Sn2Zn2Sb3As in C2, no. 5
functional: HSE06 + spin-orbit coupling
undoped conductivity over relaxation time (300 K): 0.00070 ×10¹⁸ per Ω m s
undoped conductivity over relaxation time (600 K): 0.063 ×10¹⁸ per Ω m s
undoped conductivity over relaxation time (900 K): 0.42 ×10¹⁸ per Ω m s

La2Cl5 in P2_1/m, no. 11, temperature: 600 K
functional: r²SCAN+rVV10
lattice thermal conductivity (a): 0.93 W/(m K)
lattice thermal conductivity (b): 1.8 W/(m K)
lattice thermal conductivity (c): 1.1 W/(m K)

Sr4SiP4 in P4_2/nmc, no. 137
functional: r²SCAN+rVV10
rms displacement along one axis at 298 K (Sr): 0.098 Å
rms displacement along one axis at 298 K (Si): 0.083 Å
rms displacement along one axis at 298 K (P): 0.094 Å

monoclinic strontium cobalt tungstate
functional: r²SCAN+U and HSE06
strongest infrared line: 607 cm-1
strongest infrared line's intensity: 1360 km/mol
total infrared intensity: 10246 km/mol
highest polar longitudinal frequency: 758 cm-1

gallium monosulfide in R3m, no. 160
functional: r²SCAN+rVV10
energy above hull: 0.0 meV/atom
cohesive energy: 3.83 eV/atom
density: 3.92 g/cm³
experiment: GaS (P63/mmc): density = 3.86 g/cm³ (298 K)

niobium(IV) oxide in C2/m, no. 12, n-type carriers
functional: HSE06 + spin-orbit coupling
Seebeck coefficient at 300 K (doping 1e+18 per cm³): -542 μV/K
Seebeck coefficient at 300 K (doping 1e+19 per cm³): -376 μV/K
Seebeck coefficient at 300 K (doping 1e+20 per cm³): -187 μV/K
Seebeck coefficient at 300 K (doping 1e+21 per cm³): -49 μV/K

CuMnInTe3 in Cm
functional: HSE06
electronic permittivity: 8.12
refractive index: 2.85
birefringence: 0.063
reflectance below the gap: 0.231
electronic polarisability: 30.4 Å³ per formula unit

aluminium cyclohexaphosphate (AlP3O9), temperature: 300 K
functional: r2SCAN
lattice thermal conductivity (a): 3.0 W/(m K)
lattice thermal conductivity (b): 2.9 W/(m K)
lattice thermal conductivity (c): 3.9 W/(m K)

AgAsSe3F6 in C2/m, no. 12
functional: r²SCAN + spin-orbit coupling
undoped Seebeck coefficient (best conducting, 900 K): 170 μV/K
undoped Seebeck coefficient (second, 900 K): -180 μV/K
undoped Seebeck coefficient (third, 900 K): -1019 μV/K

AlCu6Ge in Pmm2, no. 25
functional: r2SCAN
highest phonon energy: 39 meV

NbTl3S4 in I-43m, no. 217
functional: r²SCAN+rVV10
volume: 27.8 Å³ per atom

BiSO3F in P2_1/m, no. 11, p-type conduction
functional: HSE06 + spin-orbit coupling
Seebeck coefficient at 900 K (doping 1e+18 per cm³): 768 μV/K
Seebeck coefficient at 900 K (doping 1e+19 per cm³): 569 μV/K
Seebeck coefficient at 900 K (doping 1e+20 per cm³): 371 μV/K
Seebeck coefficient at 900 K (doping 1e+21 per cm³): 176 μV/K

rock-salt indium monophosphide in Fm-3m, no. 225
functional: r2SCAN
theoretical band gap: 0.00 eV
experiment: InP (zincblende, F-43m): band gap = 1.34 eV (300 K, direct)

dilithium peroxide in C2/m, no. 12
functional: r2SCAN
volume: 8.8 Å³ per atom
experiment: Li2O2 (P63/mmc): volume = 8.47 Å³/atom (diffraction)

CeK2Cl6 in C2/m, no. 12
functional: r²SCAN+rVV10
energy of formation: -2.33 eV per atom

FeMgCa2Si4O12 in C2, no. 5
functional: r²SCAN+U and HSE06
static permittivity: 8.7